We ran DFT-r2SCAN on chalcopyrite copper thiogallate (remark: without LO-TO splitting) and found that its highest optical phonon frequency at Γ is 361 cm⁻¹. Experiment gives CuGaS2 (I-42d) a highest zone-centre phonon of 372 cm⁻¹ (chalcopyrite, Raman spectroscopy).

We ran DFT-HSE06 on Cu3S2Se (space group R3m, no. 160) and found that its calculated band gap is 0.00 eV.

When SrVF6 (space group R-3m) (+1% biaxial strain in the (11-20) plane) is calculated with SevenNet-l3i5+D3(BJ) (machine-learned potential), the elastic strain energy is 0.514 meV per atom and the mean in-plane stress (negative in compression) is 0.609 GPa.

When PbSi6C2Ge5 (space group R3m, no. 160) is calculated with MACE-MPA-0 (machine-learned potential), the G_VRH is 30.97 GPa, the Hill-averaged Young's modulus is 81.96 GPa, the C11 is 126.2 GPa, the C12 is 58.83 GPa, the C13 is 46.46 GPa and the C33 is 140.1 GPa.

We ran DFT-HSE06 on ordered Sr0.5Ca0.5CuGa (space group P-3m1, no. 164) (remark: without LO-TO splitting) and found that its highest optical phonon frequency at Γ is 186 cm⁻¹.

When orthorhombic lanthanum gallium oxide ((001) in-plane biaxial strain of +0.75%) is calculated with DFT-r2SCAN, the V/N is 11.9 Å3/atom. Experiment gives unstrained LaGaO3 (Pnma) a volume of 11.78 Å³/atom (diffraction).

We ran DFT-r2SCAN on Al5Ti2 (space group C2/m, no. 12) and found that its D_calc is 3.445 g cm⁻³, its ⟨dNN⟩ is 2.723 Å, its length of lattice vector a is 9.489 Å, its lattice constant b is 3.833 Å, its c is 6.173 Å and its β (conventional cell) is 98.06 °.

When double perovskite TaLa2NaO6 (+1% [100] uniaxial strain) is calculated with HISS, the calculated band gap is 6.50 eV.

When PbRhTiLi (space group F-43m, no. 216) (at p = 5 GPa) is calculated with HLE16, the calculated band gap is 0.82 eV.

We ran PET-MAD-S 1.6 (machine-learned potential) on PtMo2Ta (space group Ama2, no. 40) (remark: without LO-TO splitting) and found that its highest optical phonon frequency at Γ is 247 cm⁻¹.

When Al2CoY (space group Cmcm, no. 63) (+1.5% [100] uniaxial strain) is calculated with HISS, the electronic DOS in a window of about ±0.2 eV centered on the Fermi energy is 0.473 states/eV per atom, the elastic strain energy is 1.550 meV per atom and the uniaxial stress (+ tensile, − compressive) is 2.038 GPa.

When hexagonal-diamond Ge (space group P63/mmc) is calculated with MACE-MPA-0 (machine-learned potential) (remark: without LO-TO splitting), the highest optical phonon frequency at Γ is 275 cm⁻¹. When it is measured, the highest zone-centre phonon is 299 cm⁻¹ (4-layer polytype, powder, Raman).